Simulation summary

Calculations on CuPt-ordered In2AsSb with MACE-MPA-0 (machine-learned potential) yield a cell volume per atom of 33.0 Å³/atom.
With r²SCAN, we obtain for GaTaC2 in No. 186 a cell volume per atom of 13.6 Å³/atom.
With PET-OMAD-S (machine-learned potential), we obtain for B4N3Sb in No. 156 a cell volume per atom of 8.7 Å³/atom.
Calculations on SbAlN2 in No. 26 with PBEsol yield a cell volume per atom of 16.1 Å³/atom.
Calculations on Na3MnCPO7 in P21/m (-1% uniaxial strain along [001]) with PBEsol yield a cell volume per atom of 11.9 Å³/atom. Experiment gives unstrained Na3MnCPO7 (P21/m) a volume of 12.04 Å³/atom (diffraction).
With PBE, we obtain for TaCo6Ge6 in P6/mmm a cell volume per atom of 13.1 Å³/atom.
Calculations on InGa2YN4 in P-42m with SevenNet-0 (machine-learned potential) yield a cell volume per atom of 14.5 Å³/atom.
Calculations on MgHgZn2Te4 in No. 115 (-1.5% uniaxial strain along [100]) with PBE yield a cell volume per atom of 32.3 Å³/atom.
With PET-MAD-S 1.6 (machine-learned potential), we obtain for B5P4Sb in Imm2 a cell volume per atom of 12.8 Å³/atom.
With rigid-ion Morse (force field), we obtain for MgZn4O5 in No. 82 (+1% biaxial strain in the (001) plane) a cell volume per atom of 11.8 Å³/atom.
With PBE, we obtain for TaNbAsP in No. 44 a cell volume per atom of 16.8 Å³/atom.
With PBEsol, we obtain for Ir2PtNi in P3m1 a cell volume per atom of 13.6 Å³/atom.